Calculated properties

With HSE06+D3, we obtain for Hg5S3 (No. 5) a formation energy of -0.14 eV/atom.
Calculations on Cr2O3 (No. 12) with r²SCAN+U yield a density of 5.09 g/cm³ and an energy above competing phases of 87 meV/atom. In the lab, Cr2O3 (corundum, R-3c) shows a density of 5.21 g/cm³.
With r²SCAN, we obtain for Ba2RuH6 (Fm-3m) a computed band gap of 2.15 eV.
With DD-r²SCANH with spin-orbit coupling, we obtain for Cl3La2P (No. 224) an excess of the least direct gap over the band gap by DD-r2SCANH of 0.00 eV.
With DD-r²SCANH with spin-orbit coupling, we obtain for BBiO3 (No. 33) a computed band gap of 5.22 eV.
With r²SCAN, we obtain for Pt3VO8 (C2/m) a volume of 10.6 Å³/atom.
Calculations on InNaSe2 (No. 166) with r²SCAN+rVV10 yield a volume of 23.7 Å³/atom. Experimentally, InNaSe2 (R-3m) has a volume of 23.79 Å³/atom (diffraction).
With r²SCAN, we obtain for SrRh3Pt2 (P6/mmm) a formation energy of -0.28 eV/atom.
Calculations on Co2AsO6 (P42/mnm) with GGA-PBE yield a largest atomic moment of 0.35 μB, a magnetisation of 0.15 T, a size of the spin polarisation at Fermi level of 65 % and a lead of parallel spins over the best other order of 11 meV per magnetic atom.
With r²SCAN+U, we obtain for Co2Mg2NiO5 (No. 139) a formation energy of -1.97 eV/atom.
With r²SCAN, we obtain for MnN2Sn (No. 122) a density of 5.99 g/cm³, an energy above competing phases of 126 meV/atom and a cohesive energy of 4.19 eV/atom.
Calculations on MnO6Si2Sr (No. 5) with r²SCAN+U yield a magnetic moment of 0.00 μB/atom.